Calculated properties

ZrNbSnS6 (space group P-31c) by r²SCAN+D3(BJ) → volume 22 Å³/atom
HfZrTiSe₆ (space group P312), +1% biaxial strain in the (0001) plane by rev-vdW-DF2 → volume 24 Å³/atom
TiW₅Al₂ (space group P4̄m2) by GGA-PBEsol → volume 15 Å³/atom
InSc₃STe₅ (space group Cm) by BEEF-vdW → volume 32 Å³/atom
AlAsSiS (space group P3m1), +1% biaxial strain in the (0001) plane by r²SCAN+D3(BJ) → volume 23 Å³/atom
UCoAl₄ (space group P6̄2m) by GGA-PBEsol → volume 16 Å³/atom; vs experiment: volume 16.61 Å³/atom (293 K, diffraction)
LaYCN₂O₂ (space group P3m1) by SevenNet-0 (machine-learned potential) → volume 16 Å³/atom
Föppl-structure LiO by r2SCAN meta-GGA → volume 8 Å³/atom; vs experiment: volume 8.37 Å³/atom (diffraction)
Ca4ZnO5 (space group I4), +1% biaxial strain in the (001) plane by rigid-ion Morse (force field) → volume 13 Å³/atom
TlCuO₂ (space group P6₃/mmc), +1.5% biaxial strain in the (0001) plane by SevenNet-l3i5 (machine-learned potential) → volume 16 Å³/atom
Cd₅ZnS₂Te₄ (space group Cm), +3% biaxial strain in the (001) plane by Stillinger-Weber (force field) → volume 31 Å³/atom
Pt₇Ge₃Si (space group P6̄m2) by r²SCAN+D3(BJ)-ATM → volume 16 Å³/atom
In₄AlP₃Sb₂ (space group Imm2) by HSE06 hybrid DFT → volume 28 Å³/atom
VCd₃ (space group Pm3̄m), -1.5% uniaxial strain along [110] by AM05 (remark: not the ground state) → volume 18 Å³/atom
Sr₂Fe₂OSe₂F₂ (space group I4/mmm), spins alternating (101) planes by r2SCAN meta-GGA → volume 17 Å³/atom
ZnSnSi₂O₆ (space group R3̄) by rev-vdW-DF2 → volume 13 Å³/atom
AuNi₂InSn₄ (space group P3̄m1), +1% biaxial strain in the (11-20) plane by HSE06 hybrid DFT → volume 21 Å³/atom
NbW8 (space group I4/mmm), +1.5% biaxial strain in the (001) plane by GFN1-xTB (tight binding) → volume 17 Å³/atom
Hg₃ZnS₂Te₂ (space group P3m1), -1.2% biaxial strain in the (0001) plane by GGA-PBEsol → volume 28 Å³/atom
COS (space group R3m), +1% biaxial strain in the (10-10) plane by DFT-LDA → volume 18 Å³/atom
BaCuAg₂In (space group I4mm), -3% uniaxial strain along [001] by r2SCAN meta-GGA → volume 24 Å³/atom
ZrTi₃B₂ (space group P1̄), -0.75% biaxial strain in the (100) plane by HSE06 hybrid DFT → volume 14 Å³/atom
KBaTa₂O₆ (space group Fm3̄m) by MACE-MPA-0 (machine-learned potential) → volume 14 Å³/atom
CdZrN₂ (space group I4₁/amd) by HSE06 hybrid DFT → volume 13 Å³/atom
RuIrCu3Al5 (space group Cm) by GGA-PBEsol → volume 14 Å³/atom
BeZn₃Se₄ (space group P4̄3m), -1.5% uniaxial strain along [001] by HSE06 hybrid DFT → volume 21 Å³/atom
CsRb₂I₃Br₆ (space group C2/m) by PBEsol+D3(BJ) → volume 34 Å³/atom
Ti₅Co₂ (space group C2/c), -2% uniaxial strain along [010] by GGA-PBEsol → volume 15 Å³/atom
Co₅Ga₄Al (space group P4/mmm) by HSE06 hybrid DFT → volume 11 Å³/atom
K2NiF4-type Ba₂ZrO₄ by DFT-LDA → volume 16 Å³/atom; vs experiment: volume 17.16 Å³/atom (diffraction)
Sn₃P₄ (space group P4̄3m) by DFT-LDA → volume 24 Å³/atom
C₁₀H₃Br₂Cl₂IN₂ (space group P1), at 2 GPa by r²SCAN+D3(BJ) → volume 15 Å³/atom; vs experiment: C10H3Br2Cl2IN2 (P1) at ambient pressure: volume 16.71 Å³/atom (110 K, diffraction)